First-principles data

Q: What does HISS give for delta-Al3Ni2 (-3% uniaxial strain along [11-20])?
A: The N(E) within ~0.2 eV of E_F is 0.191 states/eV per atom, the energy relative to the unstrained structure is 8.835 meV/atom and the longitudinal stress in uniaxial tension (+) or compression (−) is -7.251 GPa.

Task: estimate the hybrid DFT (HSE06) result for ScTaB4 [P6/mmm] (remark: doubtful: it includes the strain energy of another functional's geometry).
Answer: E_form -0.97 eV atom⁻¹

Task: estimate the PET-MAD-S 1.6+D3(BJ) (machine-learned potential) result for monoclinic Cs4SiGeS6 [Cm] (at 4 GPa).
Answer: cell volume per atom 28.4 Å^3/atom

Task: estimate the DFT-PBEsol result for cubic Ce3CrN [Pm-3m].
Answer: bulk modulus 74 GPa

Task: estimate the SOGGA result for MgNi2In [P4/mmm].
Answer: wavenumber of the lowest-lying optical phonon at the Brillouin zone centre (negative if imaginary) 94.47 cm⁻¹

Q: What does PBEsol+SOC give for orthorhombic FePd2Cu [Fmmm]?
A: The net magnetization is 0.94 μB/atom.

Q: What does MS2 give for orthorhombic GaAlB2P4 [Amm2]?
A: The cell volume per atom is 15.8 Å^3/atom.

Task: estimate the DFT (r2SCAN) result for In4GaP5 [I-4] (-3% uniaxial strain along [100]).
Answer: wavenumber of the lowest-lying optical phonon at the Brillouin zone centre (negative if imaginary) 79.94 cm⁻¹

Q: What does DFT-PBEsol give for trigonal Hf2N2S [P-3m1] (+2.25% uniaxial strain along [0001], other dimensions held)?
A: The energy relative to the unstrained structure is 5.575 meV/atom and the longitudinal stress in uniaxial tension (+) or compression (−) is 5.929 GPa.

Task: estimate the hybrid DFT (HSE06) result for tetragonal Ga2GeSe [I-42d] (at 4 GPa).
Answer: theoretical E_gap 1.51 eV

Q: What does B1WC give for tetragonal ZrTiPt2Si2 [P-4m2] (-2.4% biaxial strain in the (100) plane, other dimensions held)?
A: The theoretical min. direct gap is 2.021 eV.

Q: What does PET-OMat-S (machine-learned potential) give for Ti3CoPt2Ge3 [R32]?
A: The E_form is -0.69 eV atom⁻¹.

Task: estimate the SevenNet-0+D3(BJ) (machine-learned potential) result for KGaGe [P63/mmc].
Answer: wavenumber of the lowest-lying optical phonon at the Brillouin zone centre (negative if imaginary) 30.41 cm⁻¹

Task: estimate the rev-vdW-DF2 result for antifluorite Li2Te (-0.5% biaxial strain in the (001) plane) (remark: without LO-TO splitting).
Answer: highest phonon wavenumber at q = 0 (without LO–TO splitting) 318 cm⁻¹

Task: estimate the DFT (r2SCAN) result for orthorhombic ZnMg3SeTe3 [Pmm2].
Answer: cell volume per atom 30.6 Å^3/atom

Task: estimate the hybrid DFT (HSE06) result for cubic SrAg5 [F-43m] (at 2 GPa).
Answer: cell volume per atom 20.9 Å^3/atom
Experimentally, SrAg5 (P6/mmm) at ambient pressure has a volume of 21.29 Å³/atom (diffraction).

Q: What does SCAN give for trigonal ZrNiCuAl [P-3m1]?
A: The N(E) within ~0.2 eV of E_F is 0.478 states/eV per atom.

Q: What does hybrid DFT (HSE06) give for rhombohedral Ba4CaTe5 [R-3m] (remark: without LO-TO splitting)?
A: The highest phonon wavenumber at q = 0 (without LO–TO splitting) is 185 cm⁻¹.

Q: What does DFT-PBEsol give for orthorhombic BaSr3Bi2O [Immm]?
A: The bulk modulus is 40 GPa.

Q: What does DFT-PBEsol give for rhombohedral Y2Sc2AlN5 [R-3m]?
A: The cell volume per atom is 11.8 Å^3/atom.

Q: What does HISS give for monoclinic Pb2HgSnSe4 [P2/m]?
A: The theoretical E_gap is 0.00 eV.

Task: estimate the WC result for rhombohedral Ti3Ga2 [R-3m].
Answer: N(E) within ~0.2 eV of E_F 0.825 states/eV per atom, spin polarization near E_F -14.72 % and highest spin moment of any atom 0.479 μ_B

Q: What does PBEsol+U give for rhombohedral GdNiO3 [R-3c]?
A: The net magnetization is 1.60 μB/atom.
In experiments on GdNiO3 (Pnma), the saturation moment per atom is 1.5 μB (powder, in a saturating field, 2 K, magnetization to 14 T).

Q: What does hybrid DFT (HSE06) give for orthorhombic Pt5Ga [Cmmm] (remark: without LO-TO splitting)?
A: The highest phonon wavenumber at q = 0 (without LO–TO splitting) is 194 cm⁻¹.